hexagonal cadmium telluride in #186; HSEsol; computed minimum direct band gap: 1.55 eV; ρ: 5.86 g/cm3; decomposition energy (negative if stable): -315 meV/atom [measured: density = 5.9 g/cm³ (wurtzite, 300 K); CdTe (P63mc): band gap = 1.47 eV (film, UV-Vis absorption)]
alpha-NaFeO2-type SrHfN$_2$; HSE06 with spin-orbit coupling; computed energy band gap: 1.12 eV
BAsO3 in R3; diffusion Monte Carlo on cohesion (with LDA's fixed nodes, against r2SCAN+rVV10); DMC correction to E$_{coh}$: -0.15 eV/atom
Ag$_{22}$Cd$_{17}$S$_8$ in #115; r2SCAN+rVV10; bulk modulus B$_0$: 79 GPa
Zr$_2$SiSe$_6$ in #14; r2SCAN+rVV10; atomic volume: 25.9 Å³/atom
BaYAuTe$_2$Se in #63; r2SCAN+rVV10; ρ: 7.08 g/cm3; decomposition energy (negative if stable): 39 meV/atom; E$_{coh}$ per atom: 4.56 eV/atom
Rb3OI in Pm-3m, (211) surface; r2SCAN; surface energy σ: 0.25 J m-2
PtGeO$_3$ in #6; r2SCAN; magnetization M: 0.00 Bohr magnetons per atom
Mn$_4$AlSnGe in #129; r2SCAN; ρ: 6.52 g/cm3; decomposition energy (negative if stable): 76 meV/atom; N(E$_F$): 0.40 per eV per atom
Sc(AsF$_6$)F$_2$ in #2; HSE06+D3; computed energy band gap: 8.09 eV
LiAgBeSiS4 in I-4; r2SCANh; computed energy band gap: 3.49 eV
In$_2$B$_3$ in #14; r2SCAN; computed energy band gap: 0.00 eV
LaVMnB$_6$ in #44; r2SCAN; formation enthalpy: -0.61 eV/atom
Ca$_2$LaYMg$_2$Ta$_2$O$_{12}$ in #1; r2SCAN; decomposition energy (negative if stable): -3 meV/atom
MoTcO$_5$ in #5; r2SCAN+U; bulk modulus B$_0$: 80 GPa
MgPt$_3$O$_4$ in #65; r2SCAN; shear modulus μ: 42 GPa; Young modulus: 118 GPa